Task: estimate the PET-MAD-S 1.6 (machine-learned potential) result for C15 TiCo2 [#227].
Answer: volume 11.8 Å³/atom
Experimentally, it has a volume of 12.55 Å³/atom (diffraction).

Task: estimate the PET-OMAD-S (machine-learned potential) result for W2GeSi3 [P4/nmm].
Answer: volume 13.8 Å³/atom

Task: estimate the optPBE-vdW result for rhombohedral Sr4N2HCl [#166].
Answer: lowest optical phonon at the zone centre (negative if imaginary) 42.86 cm⁻¹

Q: What does PET-MAD-S 1.6 (machine-learned potential) give for AlB2-type ZrB2?
A: The lowest optical phonon at the zone centre (negative if imaginary) is 421.6 cm⁻¹.